First-principles data

We ran DFT-PBEsol on the ordered AgCl0.6Br0.4(100) surface [Immm, No. 71] (t_film = 5.9 Å) and found that its calculated Eg is 0.54 eV.
We ran PET-OMat-S (machine-learned potential) on the Cr1 Fe4(100) surface [C2/m, No. 12] (t_film = 5.7 Å) and found that its specific surface energy is 2.74 J m⁻².
We ran HSE06@PBE on the Cd5 Mg1 S5 Se1(10-10) surface [P31m, No. 157] (t_film = 18.6 Å) and found that its EA is 4.17 eV.
We ran DFT-PBEsol on the Co1 Cu1 Ni1(11-20) surface [P3m1, No. 156] (t_film = 4.9 Å) and found that its nearest-neighbor distance averaged over all atoms is 2.364 Å, its film thickness measured between the outermost atomic centers is 3.652 Å and its min. internuclear distance is 2.332 Å.
When a V_Ga^{0} center in Al3 Ga2 N6 Sc1 [C2/m, No. 12] (36-atom cell, chemical potentials of the pure elements) is calculated with r²SCAN+SOC (remark: doubtful: it includes the strain energy of another functional's geometry), the formation enthalpy is 5.30 eV.
When ScInSiGeO7 [P1] is calculated with DFT (LDA), the enthalpy of formation is -2.69 eV/atom.
When a sheet of WMoTe4 [Cm] (1 layer) is calculated with DFT (LDA), the calculated minimum direct energy gap is 1.079 eV.
We ran DFT (LDA) on a V_Mo^{0} center in double perovskite Ba2ZnMoO6 (supercell of 40 atoms) and found that its total spin magnetic moment of the cell is 1.997 Bohr magnetons and its largest local magnetic moment (spin contribution) is 0.219 Bohr magnetons.
When Ga1 In1 S1 Se1 [P3m1, No. 156] is calculated with PBE+D3(BJ), the lattice parameter a is 3.811 Å and the lattice parameter c is 16.03 Å.
We ran AM05 on the (001) surface of MnP-type PtGe [Pnma] (6.0 Å film) (remark: doubtful: it includes the strain energy of another functional's geometry) and found that its specific surface energy is 1.41 J m⁻².
When a P_S center (site 6 of 8) in Mo1 Nb1 S8 W2 [Cm, No. 8] (12.5% P-doped) is calculated with PBE+D3(BJ), the density of states N(E) averaged over approximately EF ± 0.4 eV is 0.394 states/eV per atom.
We ran SevenNet-0 (machine-learned potential) on antifluorite dimagnesium plumbide and found that its enthalpy of formation is -0.05 eV/atom. Experiment gives Mg2Pb (Fm-3m) a formation enthalpy of -0.1821 eV/atom.
We ran Stillinger-Weber (force field) on Cd1 Se3 Te2 Zn4 [R3m, No. 160] and found that its atomic volume is 25.8 A^3/atom.
We ran revTPSS on the rosiaite-type calcium metaantimonate(11-20) surface (t_film = 10.5 Å) (remark: doubtful: it includes the strain energy of another functional's geometry) and found that its specific surface energy is 1.36 J m⁻².
When the CuAl2-type chromium diantimonide(101) surface [I4/mcm, No. 140] (t_film = 6.5 Å) is calculated with DFT (LDA) (remark: doubtful: it includes the strain energy of another functional's geometry), the specific surface energy is 1.00 J m⁻².
We ran DFT-HSE06 on the Ge1 Pt1 Zr1(110) surface [F-43m, No. 216] (t_film = 4.3 Å) (remark: doubtful: the step to a band edge, which was taken from another method's bands, may not hold here) and found that its calculated minimum direct energy gap is 0.783 eV.
We ran DFT-r2SCAN on the wurtzite mercury(II) telluride(10-10) surface [P63mc, No. 186] (t_film = 4.0 Å) and found that its specific surface energy is 0.12 J m⁻².
When Co1 Rh1 Ru1 [P3m1, No. 156] is calculated with WC, the density of states N(E) averaged over approximately EF ± 0.4 eV is 1.296 states/eV per atom, the spin polarisation in the vicinity of the Fermi level is -8.49 % and the largest local magnetic moment (spin contribution) is 1.305 Bohr magnetons.
We ran SevenNet-0 (machine-learned potential) on a neutral Pd vacancy in L12 TiPd3 [Pm-3m] (32-atom cell, Ti-rich) and found that its formation enthalpy is 0.64 eV.
We ran DFT-r2SCAN on the Co1 Ge1 Ni1 Si1(110) surface [Pmm2, No. 25] (t_film = 4.4 Å) and found that its specific surface energy is 1.13 J m⁻².
When a V_Sb^{0} center (next to 2 Al and 2 Ga) in Al1 Ga2 Sb3 [Cm, No. 8] (supercell of 30 atoms) is calculated with DFT-r2SCAN, the calculated largest eigenvalue gap in the neighborhood of the Fermi level is 0.370 eV and the calculated electronic gap between occupied and empty levels is 0.000 eV.
When Hf2GeSiO8 [I-4] is calculated with DFT-PBE, the atomic volume is 10.2 A^3/atom.
We ran HSE06@PBE on a neutral Si-on-Ge antisite in GeSi2O6 [C2] (36-atom cell) and found that its calculated largest eigenvalue gap in the neighborhood of the Fermi level is 6.846 eV and its calculated electronic gap between occupied and empty levels is 6.846 eV.
We ran DFT-r2SCAN on niobium iron antimonide [F-43m, No. 216] and found that its lattice parameter a is 5.923 Å. When NbFeSb (F-43m) is measured, a = 5.95 Å (half-Heusler, ceramic).
We ran DFT-PBE on the (0001) surface of C40 TaSi2 [P6422] (11.0 Å film) and found that its nearest-neighbor distance averaged over all atoms is 2.594 Å, its film thickness measured between the outermost atomic centers is 8.995 Å and its min. internuclear distance is 2.541 Å.
When Br1 Cl5 H4 K2 O2 [P1, No. 1] is calculated with DFT-PBEsol, the enthalpy of formation is -1.09 eV/atom.
We ran PBE+D3 on the zinc-blende indium monoantimonide(110) surface (t_film = 7.0 Å) (remark: doubtful: it includes the strain energy of another functional's geometry) and found that its specific surface energy is 0.52 J m⁻².
We ran DFT-PBE on PdPt3Ge2Si2 [Pm] and found that its density of states N(E) averaged over approximately EF ± 0.4 eV is 0.267 states/eV per atom and its mixing energy relative to Pt2GeSi and Pd2GeSi in the Pmc21 structure is -4.112 meV atom⁻¹.
We ran DFT-r2SCAN on the (100) surface of KAgSb2S4 [C2] (10.2 Å film) and found that its EA is 3.46 eV.
When the wurtzite zinc monosulfide(11-20) surface (t_film = 3.8 Å) is calculated with PBE+D3, the calculated minimum direct energy gap is 3.412 eV. As measured, bulk ZnS (2H, P63mc) has a band gap of 3.91 eV (2 K, gap at Gamma).
When an Al_Si center (site 2 of 2) in ordered Ge0.5Si2.5N4 [I-4, No. 82] (20% Al-doped) is calculated with DFT-PBEsol, the calculated largest eigenvalue gap in the neighborhood of the Fermi level is 2.999 eV and the calculated electronic gap between occupied and empty levels is 0.000 eV.
When a Br_Se center (site 1 of 4) in Mo4 S3 Se4 Te1 [Cm, No. 8] (1-in-8 replacement) is calculated with PBE+D3(BJ), the lattice parameter a is 26.17 Å, the b-axis length is 3.252 Å, the lattice parameter c is 5.614 Å, the mean dopant–neighbour distance over the 3 closest atoms is 2.604 Å and the relative change in mean atomic volume is -0.004 %.